compound	space group	case	lab value	functional	remark	result
Mg15Co	P-6m2, #187	lithium substituting for magnesium (site 5 of 5), on 1 of 45 sublattice sites	-	PBEsol	doubtful	total magnetization of the cell 2.751 μ_B
Ti3Al	P63/mmc	Na substituting for Ti, 1 in 18	-	r2SCAN	doubtful: the moment doesn't fit the electron count, so bands are partly filled on this k-mesh	total magnetization of the cell 2.453 μ_B; maximum spin magnetic moment on a single atom 0.541 μ_B
Co5Si	P4/mmm, #123	-	-	LDA	-	mean density of states in a window of roughly ±0.2 eV centred on EF 1.058 states/eV per atom; spin polarization ratio near the Fermi energy -57.15 %; maximum spin magnetic moment on a single atom 1.617 μ_B
TbH2O2Cl	P21/m	(010) surface, 3.6 Å film	-	HSE06	not the ground state	maximum spin magnetic moment on a single atom 5.885 μ_B
TiMo3Se5Te3	P1, #1	neutral selenium self-interstitial, 24 atoms/cell	-	LDA	-	mean density of states in a window of roughly ±0.4 eV centred on EF 0.386 states/eV per atom
TaIr3Al2	P4/mmm, #123	indium substituting for aluminum, on 1 of 8 sublattice sites	-	r2SCAN	-	mean density of states in a window of roughly ±0.4 eV centred on EF 0.296 states/eV per atom
Sn2AsTe	P-3m1, #164	neutral antisite tin on the arsenic sublattice (site 1 of 2), 36 atoms/cell	-	PBEsol	-	mean density of states in a window of roughly ±0.4 eV centred on EF 0.421 states/eV per atom
Ni3GeTe2	P63/mmc	-	-	r2SCAN+D3(BJ)	-	enthalpy of formation -0.3 eV atom⁻¹
Cd2Zn3S4Se	Imm2, #44	-	-	HSE06	-	unit cell dimension a 3.978 Å; unit cell dimension b 3.995 Å; unit cell dimension c 28.54 Å; crystal density 4.601 g cm⁻³; avg. NN distance rNN 2.413 Å; minimum interatomic distance 2.370 Å
MoIr5	C2/m, #12	(110) surface plane, slab thickness = 10.4 Å	-	PBEsol	-	WF 5.4 eV
Hf2CrB6	P6/mmm	(10-10) surface, 9.2 Å film	-	r2SCAN	-	magnetization M 0.2 μB per atom
HfAgGe2	P4/nmm, #129	(101) surface plane, slab thickness = 10.7 Å	-	HISS	-	calculated VBM–CBM gap 0.0 eV
Sn5S6Se4	P-3m1, #164	neutral sulfur monovacancy (site 1 of 3), 45 atoms/cell	undoped SnS1.2Se0.8 (alloy, P-3m1): optical gap = 1.71 eV (300 K, piezoreflectance)	r2SCAN+D3(BJ)	-	calculated largest energy gap near the Fermi level 0.879 eV; calculated occupied-unoccupied gap 0.879 eV
NiCu2Al2	Cm, #8	(010) surface plane, slab thickness = 3.5 Å	-	HSE06	-	calculated VBM–CBM gap 0.0 eV
Ca2Ag5Zn5	Pmmm, #47	-	-	MS1	-	mean density of states in a window of roughly ±0.4 eV centred on EF 0.410 states/eV per atom
Na2H4NiSe2O10	P-1, #2	phosphorus substituting for oxygen (site 4 of 5), on 1 of 20 sublattice sites	-	r2SCAN	-	calculated largest energy gap near the Fermi level 1.051 eV; calculated occupied-unoccupied gap 1.051 eV
Ba2Sc2Au2TeSe5	Pm, #6	-	-	PET-MAD-S 1.6 (machine-learned potential)	-	enthalpy of formation -1.6 eV atom⁻¹
SnSi6C4Ge3	P1, #1	aluminum substituting for silicon (site 1 of 6), on 1 of 18 sublattice sites	-	SevenNet-l3i5 (machine-learned potential)	doubtful: it relaxed to a cell whose proportions differ from the given one's by over 8%	ΔE_sub -0.8 eV
Tl2HfCl4IBr	Cm, #8	-	-	PBEsol	-	average distance between each Br atom and its closest neighbour 2.599 Å; average distance between each I atom and its closest neighbour 2.879 Å
Ti2Pd2In	P4/mbm, #127	-	-	HSE06	-	mean density of states in a window of roughly ±0.2 eV centred on EF 0.418 states/eV per atom
Ag	Fm-3m	Al substituting for Ag, 1 in 27	-	r2SCAN	-	ΔE_sub -0.1 eV
Ti2GaN	P6_3/mmc, #194	antimony substituting for titanium, on 1 of 16 sublattice sites	-	PBEsol	-	ΔE_sub 4.9 eV
Ca2MgCu3Sn4	C222, #21	nickel substituting for copper (8-fold site), on 1 of 9 sublattice sites	-	r2SCAN	doubtful: it includes the strain energy of another functional's geometry	ΔE_sub 0.0 eV
Ag2CuPTe4	I-4, #82	neutral silver monovacancy (site 2 of 2), 32 atoms per supercell, pure elements as reference	-	LDA	doubtful: it includes the strain energy of another functional's geometry	ΔEf 0.4 eV